Simulation summary

HSE06 run on Li3Mg2CdBi3 in Imm2 (remark: without spin-orbit coupling) finished: calculated bandgap = 0.62 eV
r²SCAN+rVV10 run on Nb8NiPTe8 in Pba2, #32 finished: density = 6.60 g/cm^3, energy relative to competing phases = -17 meV per atom, cohesion energy = 5.23 eV per atom, DOS at the Fermi level = 0.50 per eV per atom
perturbation theory (r²SCAN) run on Ag2O3Pt in Cm, #8, temperature: 900, bands: hse06, carriers: electrons, doping: 19 finished: high-frequency dielectric constant used as input to AMSET = 9.5
r²SCAN+rVV10 run on BeSc2Si3(20-21) slab in P6/mmm, #191 finished: workfunction = 4.43 eV
r²SCAN+rVV10 run on (SF3)(BF4) (trifluorosulfonium tetrafluoroborate) in P2_12_12_1, #19 finished: atomic volume = 14.5 Å³/atom [measured: (SF3)(BF4) (Pnma): volume 13.77 Å³/atom (diffraction)]
r²SCAN+U run on Ni13O16V in P4/mmm, #123 finished: atomic volume = 9.7 Å³/atom
r²SCAN+rVV10 run on Ba4Bi5Pb in C2/m, #12 finished: formation energy = -0.92 eV per atom
r2SCAN run on Cr3Tc2C4 in R3m finished: density = 7.97 g/cm^3, energy relative to competing phases = 89 meV per atom, cohesion energy = 5.88 eV per atom, DOS at the Fermi level = 0.45 per eV per atom
PBEsol run on corundum-type Ti2O3 in R-3c finished: shear modulus = 89 GPa, modulus of elasticity = 237 GPa [measured: shear modulus 93.92 GPa (α-Al2O3 type, 300 K, Hill average of single-crystal constants, ultrasonic pulse)]
r2SCAN run on Sb2O3 in P42/nmc finished: density = 5.78 g/cm^3, cohesion energy = 4.07 eV per atom [measured: Sb2O3 (phase not stated): cohesive energy 4.14 eV per atom (heats of formation); Sb2O3 (valentinite, Pccn): density 5.79 g/cm³]
r²SCAN+rVV10 run on AsCsIn2Sb(01-12) slab in R-3m, #166 finished: specific surface energy = 0.32 J/m^2
r2SCAN run on ZrMo2O8 (zirconium molybdate) in P-3m1, #164, (0001) facet finished: specific surface energy = 0.13 J/m^2
r²SCAN+rVV10 run on Ca3V2O8 (calcium orthovanadate) in C2/m, #12 finished: density = 3.53 g/cm^3, energy relative to competing phases = -10 meV per atom, cohesion energy = 6.15 eV per atom [measured: Ca3V2O8 (II, trigonal, R3c): density 3.172 g/cm³]
r2SCAN run on As2Sn in C2/m, #12 finished: B0 = 31 GPa
r²SCAN+U run on Mo2O6W in P4_2nm, #102 finished: B0 = 238 GPa
DD-r²SCANH with spin-orbit coupling run on Al3As3BeTe in R3m, #160 finished: calculated bandgap = 2.15 eV
r2SCAN run on GeSn(211) slab in F-43m, #216 finished: specific surface energy = 0.89 J/m^2
r2SCAN run on MgNi2O8V2(131) slab in Cmce, #64 finished: specific surface energy = 1.08 J/m^2
r²SCAN+rVV10 run on CoO(OH) in Pnma, (100) surface, no spin finished: specific surface energy = 0.79 J/m^2
r2SCAN run on Nd4Ti3O12 in R-3 finished: atomic volume = 11.9 Å³/atom
r2SCAN run on Ca5MgSr4Te10 in R-3m, #166 finished: net spin moment = 0.00 μB per atom
r²SCAN, quasi-harmonic to first order run on Be2GeO4 in Pnnm, #58 finished: r2SCAN-calculated average linear thermal expansivity at T = 300 K = 7.4 ppm/K, average linear thermal expansion coefficient from 300 to 1000 K calculated with r2SCAN = 9.9 ppm/K, average Grüneisen parameter at 300 K (r2SCAN) = 1.53, r2SCAN thermal pressure coefficient at 300 K = 4.76 MPa/K
r²SCAN+rVV10 run on BrCl5Rb2 in P2_1/m, #11 finished: pressure coefficient of the mean refractive index = 48.65 10⁻³ per GPa, highest photoelastic stress coefficient = 86.9 per TPa, highest AO figure of merit for longitudinal acoustic waves = 106.78 10⁻¹⁵ s³/kg, largest Brillouin scattering figure of merit n⁷p²/ρv = 1573.5 10⁻⁹ m² s/kg
HSE06 run on AsBeGaTe in Pmn2_1, #31 finished: minimum direct CB1–CB2 splitting near the CBM (HSE06, up to 5 eV) = 0.03 eV
r2SCAN run on CdCu2SSe3Si in Cm, #8 finished: formation energy = -0.51 eV per atom
r2SCAN run on Ti3NbN4 in I4/mmm finished: density = 6.18 g/cm^3, energy relative to competing phases = 55 meV per atom, cohesion energy = 6.68 eV per atom, DOS at the Fermi level = 0.44 per eV per atom
r2SCAN run on Mg2Rh3Si in R-3m, #166 finished: B0 = 158 GPa
DD-r²SCANH with spin-orbit coupling run on Be3Se4Zn in P-43m, #215 finished: calculated bandgap = 3.93 eV
r²SCAN+rVV10 run on Cs2HgGeTe4 in C2/c finished: shear modulus = 5 GPa, modulus of elasticity = 14 GPa
r2SCAN run on BeO3Si in R-3c, #167, temperature: 300 finished: lattice thermal conductivity along the c axis at 300 K (BTE, r2SCAN) = 19.97 W m-1 K-1
phonons at Γ and the response to a field (r²SCAN+rVV10) run on AgCuSiTe3 in Cc, #9, temperature: 600, bands: hse06, carriers: holes, doping: 19 finished: low-frequency dielectric constant used as input to AMSET = 14.7, effective PO phonon energy ħω_PO = 23 meV
r2SCAN run on BaFe2As2 (Ba122) in I4/mmm, #139, (103) facet finished: workfunction = 3.55 eV [measured: BaFe2As2 (122-type iron arsenide, I4/mmm): work function 1.8 eV ((001) face, photoemission spectroscopy)]